1. monoclinic C12H4B2Br2Cl4 [No. 15]: r2SCAN+rVV10 shifted to the HSE06 gap refractive index at 589 nm (along b) 1.87, refractive index at 589 nm (at 21° from c) 2.23, refractive index at 589 nm (at 34° from a) 2.32
2. HfZr3O8 [P-1]: HSE06 theoretical least direct gap 5.35 eV, theoretical band gap with spin-orbit coupling 5.29 eV, theoretical least direct gap with spin-orbit coupling 5.35 eV
3. tetragonal NbPt4Be3 [No. 123]: r²SCAN interband ε2 (0.5 eV) 26, interband ε2 (0.75 eV) 24, interband ε2 (1 eV) 27, interband ε2 (1.25 eV) 31, interband ε2 (1.5 eV) 31, interband ε2 (2 eV) 23
4. filled skutterudite GdFe4P12: r²SCAN log moment slope with log volume 0.73, hydrostatic bulk modulus 163 GPa
5. monoclinic TiTaO4 [No. 7]: r2SCAN+U theoretical least direct gap 1.50 eV, theoretical band gap with spin-orbit coupling 1.36 eV
6. monoclinic La4MgNi2 [No. 9]: r²SCAN volume 27.6 Å³ per atom
7. trigonal CdAlIO6 [No. 163]: r²SCAN r2SCAN gap without the coupling 2.77 eV
8. K3TaSe4 [Pnma]: HSE06 theoretical band gap 3.05 eV
9. monoclinic NaGeH [No. 11]: r²SCAN electron density of states mass 0.31 m_e, effective density of conduction states at 300 K 4.3e+18 per cm³, distance to the next conduction band 1.32 eV, hole mass 0.26 m_e, hole density of states mass 0.69 m_e, effective density of valence states at 300 K 1.4e+19 per cm³
10. orthorhombic CaLaGa4 [No. 71]: r²SCAN width of hyperbolic range 0.04 eV, mean interband ε2 from 800 to 2500 nm 29
11. monoclinic Ba2Cu2ZrS5 [No. 12]: r²SCAN quadrupole coupling size (Cu) 10.4 MHz, highest NQR line (Cu) 5.25 MHz, field gradient Vzz (Zr) -8.02 ×10²¹ V/m², field gradient's asymmetry (Zr) 0.49, quadrupole coupling size (Zr) 34.1 MHz, highest NQR line (Zr) 9.82 MHz
12. monoclinic ordered VSe0.5S1.5 [No. 12]: r2SCAN+rVV10 elastic constant (C46) -20.2 GPa
13. monoclinic Ni7Si8 [No. 10]: r²SCAN electrons per atom (filled shells, Ni 3d) 8.9, band centre from the Fermi level (filled shells, Ni 3d) -2.86 eV, electrons per atom (filled shells, Si 3p) 2.9, band centre from the Fermi level (filled shells, Si 3p) -4.59 eV
14. Fr2KSbBr6 [Fm-3m]: r2SCAN+rVV10 formation energy -1.49 eV per atom
15. tetragonal UMn2Ge2 [No. 139]: r²SCAN colour CIELAB (L*) 74, colour CIELAB (a*) 0.00, colour CIELAB (b*) 3, colour CIELAB (C*) 3
16. P [C2/m]: GW (G0W0 from r2SCAN) theoretical band gap 4.18 eV [observed: P (black phosphorus (orthorhombic), Cmce): band gap 0.33 eV (4.4 K, scanning tunneling spectroscopy)]